First-principles data

Mg2SnGeAs2P2 [C2, no. 5] by r2SCAN meta-GGA → volume per atom 24.8 Å^3/atom
In2SnTeO8 [Cmmm, no. 65], under 4 GPa by SCAN+rVV10 → volume per atom 12.1 Å^3/atom
W4TiN5 [P-6m2, no. 187] by DFT (PBEsol) → volume per atom 9.9 Å^3/atom
LiSe8 [C2/m] by DFT-LDA → volume per atom 23.6 Å^3/atom
Ru4NiPdAl4 [Amm2, no. 38] by HSE06 hybrid DFT → volume per atom 13.2 Å^3/atom
Sc2MgO4 [R3m] by r2SCAN-L → volume per atom 12.1 Å^3/atom
BaSiN2 [I-42d, no. 122], under biaxial strain of +2.4% in the (110) plane by BLYP → volume per atom 15.8 Å^3/atom; vs experiment: unstrained BaSiN2 (Cmce): volume = 15.09 Å³/atom (150 K, diffraction)
BaCdSn [P63mc, no. 186] by DFT (PBEsol) → volume per atom 31.0 Å^3/atom
Mo6GaSb [Pm-3, no. 200] by LAK → volume per atom 16.4 Å^3/atom
WMo2Cr [F-43m, no. 216] by HSE06 hybrid DFT → volume per atom 14.5 Å^3/atom
MoCo2 [Cmcm, no. 63] by r2SCAN+rVV10+SOC → volume per atom 11.7 Å^3/atom
Pb4GeSe2Te3 [R3m] by DFT (PBEsol) → volume per atom 29.8 Å^3/atom
Ni5Al [Cmmm, no. 65], [001] axis strained uniaxially by -4.5% by DFT (PBEsol) → volume per atom 10.6 Å^3/atom
K3MoO3F3 [R3, no. 146] by DFT (PBEsol) → volume per atom 17.0 Å^3/atom
PbSn2Te3 [P-3m1, no. 164] by N12 → volume per atom 32.4 Å^3/atom
LaAlSn [P-6m2, no. 187] by DFT-LDA → volume per atom 25.3 Å^3/atom
ZnNbF6 [P312, no. 149], under 10 GPa by SevenNet-l3i5 (machine-learned potential) → volume per atom 11.9 Å^3/atom
RuPt4 [R-3m, no. 166] by rMS-RPBEl → volume per atom 14.7 Å^3/atom
Ga2GeSe [I-42d, no. 122], under 8 GPa by DFT (PBEsol) → volume per atom 21.2 Å^3/atom
CdIn2SiO6 [R3, no. 146] by r2SCAN meta-GGA → volume per atom 11.4 Å^3/atom
Al2AsSb [P3m1, no. 156] by DFT (PBEsol) → volume per atom 26.0 Å^3/atom
orthorhombic platinum silicide [Pnma, no. 62], under biaxial strain of +1.5% in the (100) plane by mBEEF → volume per atom 14.8 Å^3/atom; vs experiment: unstrained PtSi (Pnma): volume = 14.95 Å³/atom (diffraction)
Ge2SiN4 [Imma, no. 74], under biaxial strain of -1.5% in the (001) plane by r2SCAN meta-GGA → volume per atom 9.2 Å^3/atom
AlPS2Se2 [P1, no. 1] by DFT (PBEsol) → volume per atom 23.8 Å^3/atom
Ti3VW2Rh3Ga3 [Imm2, no. 44] by HSE06 hybrid DFT (remark: not the ground state) → volume per atom 14.7 Å^3/atom
Cs2Al2As2S [C2/m, no. 12], under 2 GPa by PET-OMat-S (machine-learned potential) → volume per atom 28.5 Å^3/atom
LaAuO2 [R-3m, no. 166], under biaxial strain of +1.5% in the (0001) plane by MACE-MPA-0 (machine-learned potential) → volume per atom 20.0 Å^3/atom
silicon phosphide [R-3m, no. 166], under 1.5 GPa by PBEsol+D3(BJ) → volume per atom 18.2 Å^3/atom; vs experiment: SiP (Cmc21) at ambient pressure: volume = 20.64 Å³/atom (293 K, diffraction)
hcp Mg [P63/mmc] by MS-B86bl → volume per atom 23.4 Å^3/atom; vs experiment: volume = 23.24 Å³/atom (diffraction)
CaMgGa2Al [I-4m2, no. 119] by r2SCAN meta-GGA → volume per atom 20.8 Å^3/atom
zinc-blende aluminum nitride by BEEF-vdW → volume per atom 10.7 Å^3/atom; vs experiment: AlN (P63mc): volume = 10.43 Å³/atom (diffraction)
Ge3Si5 [R3m] by HSE06 hybrid DFT → volume per atom 21.1 Å^3/atom